We ran PW91 on trigonal Al₆As₂P₃Sb (P3m1, #156) and found that its orientationally averaged effective hole mass (harmonic average) is 0.283 m0. As measured, O3SnTi (R-3) has a bulk modulus of 23 GPa (synchrotron powder diffraction in a diamond anvil cell to 19 GPa). When cubic O₃SnTi is calculated with MACE-MPA-0 (machine-learned potential), the incompressibility is 186 GPa. We ran DFT-r2SCAN on rock salt NTi (Fm3̄m, #225) (+1% uniaxial strain parallel to [001]) (remark: without LO-TO splitting) and found that its ω_max(Γ) is 525 1/cm. We ran Stillinger-Weber (force field) on an ultrathin sheet of MoTe₂ and found that its mean 2D Young's modulus is 80.39 N/m. We ran TPSS on trigonal AlIn₂N₆Y₃ (P31m, #157) and found that its orientationally averaged effective hole mass (harmonic average) is 2.005 m0. In the lab, LaO3Ti (Pnma) shows a = 5.616 Å (293 K, neutron powder diffraction, on the paper's own axes). When orthorhombic LaO₃Ti is calculated with DFT (LDA), the crystal density is 6.636 g/cc, the mean distance to the closest neighbouring atom is 2.070 angstrom, the a-axis length is 5.524 angstrom, the unit-cell parameter b is 7.774 angstrom, the lattice parameter c is 5.472 angstrom and the mean distance between the titanium site and the 6 closest atoms is 1.978 angstrom. When monoclinic Al₆O₁₂SrZr (C2, #5) is calculated with DFT-PBE, the effective mass of electrons is 1.83 m0. We ran HSE06@PBE on tetragonal Cd₂F₆Pb (I4/mmm, #139) ((001) biaxial strain, ε = -1.5%) and found that its calculated electronic band gap is 4.1 eV.